crystal, symmetry, method, result, expt.
ClO₃SeSm, Pnma, r2SCAN, highest mode slope 2.2 cm-1/GPa; highest mode Gruneisen parameter 0.07; least Gruneisen parameter of modes from 50 cm-1 -3.3; bulk modulus 30 GPa, -
C49 HfSi2, Cmcm, r2SCAN, highest mode slope 4.2 cm-1/GPa; highest mode Gruneisen parameter 1.21; least Gruneisen parameter of modes from 50 cm-1 1.08; bulk modulus 132 GPa, -
GaNV₃, Cmcm, r2SCAN, highest mode slope 5.1 cm-1/GPa; highest mode Gruneisen parameter 1.22; bulk modulus 153 GPa, -
GePtSe, Pca2₁, r2SCAN, highest mode slope 2.8 cm-1/GPa; highest mode Gruneisen parameter 1.42; least Gruneisen parameter of modes from 50 cm-1 0.7; bulk modulus 134 GPa, -
C₂FeN₇Sr₆, P2₁2₁2, r2SCAN, highest mode slope 5.1 cm-1/GPa; highest mode Gruneisen parameter 0.15; least Gruneisen parameter of modes from 50 cm-1 0.11; bulk modulus 61 GPa, -
AgAlGeO₄, I4̄, r2SCAN, highest mode slope 3.0 cm-1/GPa; highest mode Gruneisen parameter 0.27; least Gruneisen parameter of modes from 50 cm-1 -0.59; bulk modulus 79 GPa, -
LiEuH3, Pm-3m, r2SCAN, highest mode slope 21.0 cm-1/GPa; highest mode Gruneisen parameter 0.88; least Gruneisen parameter of modes from 50 cm-1 0.88; bulk modulus 49 GPa, -
La₃NiPd₂Sn₃, P6̄2m, r2SCAN, highest mode slope 4.4 cm-1/GPa; highest mode Gruneisen parameter 2.12; least Gruneisen parameter of modes from 50 cm-1 1.4; bulk modulus 87 GPa, -
GaKNa₂O₃, Pnma, r2SCAN, highest mode slope 11.0 cm-1/GPa; highest mode Gruneisen parameter 0.92; least Gruneisen parameter of modes from 50 cm-1 -0.2; bulk modulus 62 GPa, -
CrSi2, Fddd, r2SCAN, highest mode slope 3.7 cm-1/GPa; highest mode Gruneisen parameter 1.55; least Gruneisen parameter of modes from 50 cm-1 1.25; bulk modulus 215 GPa, CrSi2 (P6222): bulk modulus 172 GPa (single crystal)
BaIn₂Ir, Cmcm, r2SCAN, highest mode slope 2.0 cm-1/GPa; highest mode Gruneisen parameter 0.60; least Gruneisen parameter of modes from 50 cm-1 0.3; bulk modulus 45 GPa, -
monoclinic O₃V₂, -, r²SCAN+U, highest mode slope 4.0 cm-1/GPa; highest mode Gruneisen parameter 1.33; least Gruneisen parameter of modes from 50 cm-1 -0.54; bulk modulus 215 GPa, "O3V2 (R-3c): bulk modulus 175 GPa (powder, X-ray diffraction under hydrostatic compression)"
SSe₃Zn₄, P4̄3m, r2SCAN, highest mode slope 7.3 cm-1/GPa; highest mode Gruneisen parameter 1.74; least Gruneisen parameter of modes from 50 cm-1 -1.2; bulk modulus 68 GPa, -
CaAgTeF, P4/nmm, r2SCAN, highest mode slope 5.6 cm-1/GPa; highest mode Gruneisen parameter 1.16; least Gruneisen parameter of modes from 50 cm-1 0.91; bulk modulus 58 GPa, -
BaCaSi, Pnma, r2SCAN, highest mode slope 8.3 cm-1/GPa; highest mode Gruneisen parameter 1.20; least Gruneisen parameter of modes from 50 cm-1 0.2; bulk modulus 33 GPa, -
Hf₃NbO, Pm3̄m, r2SCAN, highest mode slope 6.2 cm-1/GPa; highest mode Gruneisen parameter 2.10; least Gruneisen parameter of modes from 50 cm-1 1.27; bulk modulus 163 GPa, -